DFT results

We ran an optimally tuned hybrid (PBE-based) on orthorhombic SrLiSb in Pnma and found that its tuned share of exact exchange at short range is 32.1 % and its spread of the Wannier function that it's tuned on is 4.18 Å².

When LiCuS in Pnma is calculated with r2SCANh, the net magnetic moment is 0.00 μB per atom.

When tetragonal NbPdCu$_{3}$S$_{4}$ in P$\bar{4}$2m is calculated with GGA-PBE, the density is 5.15 g/cm³, the energy above competing phases is 112 meV/atom and the cohesive energy is 4.18 eV/atom.

We ran r2SCAN+rVV10 on orthorhombic bromine pentafluoride in Cmc2$_{1}$ and found that its density is 3.39 g/cm³, its energy above competing phases is 6 meV/atom and its cohesive energy is 2.02 eV/atom. In experiments on it, the density is 3.09 g/cm³ (212 K).

When tetragonal ZnHgPo$_{2}$ in P4$_{1}$2$_{1}$2 (no spin) is calculated with r2SCAN+rVV10, the formation energy is -0.08 eV per atom.

When rhombohedral GdH$_{2}$Br in R$\bar{3}$m is calculated with r2SCAN+rVV10, the largest atomic moment is 6.84 μB, the magnetisation is 0.00 T and the lead of parallel spins over the best other order is -4 meV per magnetic atom.

When hexagonal sodium sulfide in P6$_{3}$/mmc is calculated with DD-RSH-CAM, the computed band gap is 3.88 eV.

We ran r2SCAN+U on monoclinic cobalt(III) oxide in C2/m and found that its density is 5.66 g/cm³. When Co2O3 (phase not stated) is measured, the density is 5.18 g/cm³ (288 to 298 K).

When rhombohedral SnMg$_{4}$CaSb$_{2}$ in R$\bar{3}$m is calculated with HSE, the computed band gap is 0.83 eV.

We ran vdW-DF3-opt2 on BiSeBr in Pnma and found that its net magnetic moment is 0.00 μB per atom.

When tetragonal ZnCsAsSe$_{4}$ in I$\bar{4}$ is calculated with HSE, the computed least direct gap is 2.56 eV.

When monoclinic CrMn$_{2}$I$_{6}$ in P2$_{1}$/c is calculated with r2SCAN+U+rVV10, the volume is 33.6 Å³ per atom.

When tetragonal YNO$_{4}$ in I4$_{1}$/amd is calculated with r²SCAN, the density is 4.29 g/cm³, the energy above competing phases is 292 meV/atom and the cohesive energy is 4.92 eV/atom.

We ran r²SCAN on La2Lu2Ni3O9 in C2/m and found that its bulk modulus is 150 GPa.

When cubic GaNiV in F$\bar{4}$3m is calculated with r²SCAN, the volume is 14.0 Å³ per atom.

When CoMnFeO4 in Imma is calculated with r2SCAN+U, the volume is 10.8 Å³ per atom.

We ran r2SCAN+rVV10 on tetragonal AgFrAt$_{2}$ in P4/nmm and found that its density is 6.89 g/cm³.

When tetragonal lithium phosphate in I$\bar{4}$2m is calculated with r²SCAN, the net magnetic moment is 0.00 μB per atom.

We ran PBEsol+DMFT at 600 K, paramagnetic on Sr2CoMoO6 in R-3 (double counting: following, kelvin: 600) and found that its paramagnet's gap by DMFT is 1.5 eV, its paramagnet's largest lasting local moment along one axis by DMFT is 2.8 μB and its largest instantaneous local moment along one axis by DMFT is 2.85 μB.

We ran r2SCAN+rVV10 on ilmenite sodium antimonate in R$\bar{3}$ and found that its volume is 12.8 Å³ per atom. In the lab, it shows a volume of 12.92 Å³/atom (diffraction).

We ran r2SCAN+rVV10 on alpha-mercury sulfide and found that its density is 8.11 g/cm³, its energy above competing phases is -158 meV/atom and its cohesive energy is 2.15 eV/atom. Experiment gives it a density of 8.1 g/cm³ (trigonal, red, 293 K). Experiment gives HgS (phase not stated) a cohesive energy of 95 kcal/mol.

When monoclinic Mn$_{3}$Cu$_{2}$O$_{8}$ in C2/m is calculated with r²SCAN, the formation energy is -1.60 eV per atom.

We ran r²SCAN on Na6CuF8 in P-6m2 and found that its formation energy is -2.71 eV per atom.

We ran r²SCAN on orthorhombic Mn$_{2}$CuPbAgTe$_{4}$ in Cmc2$_{1}$ and found that its largest atomic moment is 4.28 μB, its magnetisation is 0.00 T and its lead of parallel spins over the best other order is -67 meV per magnetic atom.